DFT results

## intermetallic Fe2CoPd(110) surface (#123), 7.8 Å thick film
PBE results
net spin moment: 1.99 Bohr magnetons per atom

## titanium tantalum oxide (TiTaO4) (#65), (010) surface plane, 13.5 Å thick film
PBEsol results
net spin moment: 0.12 Bohr magnetons per atom

## Co (#225)
RPBE results
net spin moment: 1.65 Bohr magnetons per atom
expt.: saturation moment per atom = 1.7 μB (close-packed cubic)

## GeCr2SiSe6 (#146), two-dimensional crystal, number of layers: 2
HSEsol results
net spin moment: 0.60 Bohr magnetons per atom

## calcium cobalt arsenide (CaCo2As2) (#139), (100) surface plane, 6.0 Å thick film
WC results
net spin moment: 0.00 Bohr magnetons per atom

## FeCoP2S6 (C2), sheet, 1 layer
rev-vdW-DF2 results
net spin moment: 0.50 Bohr magnetons per atom

## gadolinium copper arsenide (GdCuAs2) (#129), (100) surface plane, 7.9 Å thick film
PBE results
net spin moment: 1.74 Bohr magnetons per atom

## manganese phosphide (MnP), (100)-oriented film, about 8 Å thick, with tellurium in place of the outermost phosphorus
LDA results
net spin moment: 1.18 Bohr magnetons per atom

## intermetallic Fe3Co2(010) surface (#69), 5.9 Å thick film
PBEsol results
net spin moment: 2.26 Bohr magnetons per atom

## intermetallic PtCoNi2Al4 (#99)
revPBE results
net spin moment: 0.06 Bohr magnetons per atom

## Bi2MnSe2Te2 (#160), two-dimensional crystal, number of layers: 2
LDA results
net spin moment: 0.71 Bohr magnetons per atom

## intermetallic NiPt(11-20) surface (#166), 8.0 Å thick film
PBEsol results
net spin moment: 0.57 Bohr magnetons per atom

## β-H2NiO2, two-dimensional crystal, layer count 1
rev-vdW-DF2 results
net spin moment: 0.40 Bohr magnetons per atom

## sodium chromium selenide (NaCrSe2) (#166)
PBEsol+U results
net spin moment: 0.75 Bohr magnetons per atom
expt.: saturation moment per atom = 0.75 μB (single crystal, in a saturating field, 2 K, SQUID magnetometry)

## cobalt carbide (Co2C) (#58), (100) surface plane, 4.3 Å thick film
PBEsol results
net spin moment: 0.48 Bohr magnetons per atom

## titanium chromium nitride (Ti2CrN3) (#71), (001) surface plane, 13.2 Å thick film
r2SCAN results
net spin moment: 0.39 Bohr magnetons per atom

## cerium lanthanum aluminum silicide (CeLaAl2Si2) (#44), (010) surface plane, 8.5 Å thick film
PBE results
net spin moment: 0.18 Bohr magnetons per atom

## intermetallic PtNi3 (#15)
PBE results
net spin moment: 0.61 Bohr magnetons per atom
expt.: Ni0.75Pt0.25 (alloy): saturation moment per atom = 0.44 μB

## intermetallic Fe4Ni(010) surface (#69), 8.0 Å thick film
PBEsol results
net spin moment: 2.27 Bohr magnetons per atom

## chromium boride (CrB), (001)-oriented film, about 7 Å thick, with iron in place of the outermost chromium
PBE results
net spin moment: 0.38 Bohr magnetons per atom

## alpha′-FeCo(110) surface, 7.9 Å thick film
PBE results
net spin moment: 2.24 Bohr magnetons per atom

## manganese iridium bromide (MnIrBr6) (#15)
vdW-DF-cx results
net spin moment: 0.50 Bohr magnetons per atom

## lanthanum cobalt silicide (LaCoSi) (#129), (100) surface plane, 6.1 Å thick film
vdW-DF-C09 results
net spin moment: 0.00 Bohr magnetons per atom

## intermetallic FeNi2Zn (#47)
PBEsol results
net spin moment: 0.87 Bohr magnetons per atom